DFT results

PBEsol predicts that the (101) surface of Cr2In [I4/mmm] (8.6 Å film) has a density of states within about 0.2 eV of the Fermi level of 0.757 states/eV per atom.
r²SCAN predicts that ferroelectric LiTaO3 [R3c, rhombohedral] has a volume of 10.5 Å³/atom. Experimentally, LiTaO3 (R3c) has a volume of 10.56 Å³/atom (diffraction).
PBE predicts that a (10-10) film of Au1 Li1 Sn1 (approximately 8 Å thick, with Mg on the outermost Sn sites) has a work function of 3.98 eV.
MACE-MPA-0+D3(BJ) (machine-learned potential) predicts that a sheet of WSSe [P-3m1] (1 layer) has an energy of formation of -0.66 eV/atom.
MACE-MPA-0 (machine-learned potential) predicts that the (010) surface of PtPd3Ni2Si3 [Amm2] (10.6 Å film) has a surface energy of 1.70 J/m2.
r²SCAN predicts that Cd substituting for Ga (site 1 of 3) in Ga3Al2As5 [Cm] (1 in 9) has a lattice constant a of 6.982 Å, a lattice constant b of 4.033 Å, a lattice constant c of 16.59 Å, a mean distance from the doped site to its 4 nearest neighbours of 2.595 Å and a change in volume per atom of 1.299 %.
PBE0@PBE gives a CdSb-type ZnSb(010) slab (11.5 Å thick) an electron affinity of 3.57 eV.
LDA predicts that a neutral Ga(V) center in Ga1 O6 Sr2 V1 [Fm-3m, cubic] (40-atom supercell) (remark: doubtful) has a net spin moment of the cell of 0.002 μB.